Calculated properties

Calculations on In3Al2BP6 in P3m1 (pressure: 4.5 GPa) with OFR2 yield a volume of 20.4 Å³ per atom. With rVV10, we obtain for C3H9ClSi in P21/m (pressure: 4 GPa) a volume of 8.7 Å³ per atom. In experiments on C3H9ClSi (P21/m) at ambient pressure, the volume is 11.72 Å³/atom (157 K, diffraction). Calculations on perovskite MgGeO3 with r²SCAN+D3(BJ) yield a volume of 9.1 Å³ per atom. When MgGeO3 (C2/c) is measured, the volume is 10.88 Å³/atom (293 K, diffraction). Calculations on Zr2Ta2C3 in C2/m (at 1.5 GPa) with PBEsol yield a volume of 13.3 Å³ per atom. With r²SCAN, we obtain for In5GaAl2N2P6 in Cm a volume of 21.0 Å³ per atom. With optPBE-vdW, we obtain for CrMnSe4 in C2/m a volume of 21.2 Å³ per atom. Calculations on NaCrSe2 in P-3m1 (pressure: 3 GPa) with r²SCAN yield a volume of 19.8 Å³ per atom. Measurements on NaCrSe2 (R-3m) at ambient pressure find a volume of 20.50 Å³/atom (300 K, diffraction). Calculations on W2CoNiAl4 in P4/mmm with PBEsol yield a volume of 13.3 Å³ per atom. With HSE06, we obtain for BeCdZnSe3 in Imm2 a volume of 22.7 Å³ per atom. Calculations on rock-salt InN in Fm-3m with r²SCAN yield a volume of 12.7 Å³ per atom. Experiment gives InN (P63mc) a volume of 15.39 Å³/atom (diffraction). Calculations on TiAlO3 in Pnma with SevenNet-0 (machine-learned potential) yield a volume of 9.2 Å³ per atom. With r²SCAN+D4, we obtain for C6H10N2O4 in Ibam (at 1.5 GPa) a volume of 7.4 Å³ per atom. When C6H10N2O4 (Ibam) at ambient pressure is measured, the volume is 8.17 Å³/atom (293 K, diffraction). With r²SCAN, we obtain for cubic perovskite BaRuO3 in Pm-3m (at 12 GPa) a volume of 12.3 Å³ per atom. Measurements on BaRuO3 (R-3m) at ambient pressure find a volume of 13.78 Å³/atom (diffraction). With r²SCAN+rVV10, we obtain for Ge3Si6C5 in R3m (pressure: 2 GPa) a volume of 12.6 Å³ per atom. Calculations on AuNi2InSn4 in P-3m1 ((11-20)-plane biaxial strain: -1%) with PET-MAD-S 1.6 (machine-learned potential) yield a volume of 20.4 Å³ per atom. Calculations on BiF3 in Cmcm with HSE06+D3 (remark: doubtful: two programs disagree under rev-vdW-DF2) yield a volume of 13.7 Å³ per atom. As measured, BiF3 (Fm-3m) has a volume of 12.09 Å³/atom (295 K, diffraction).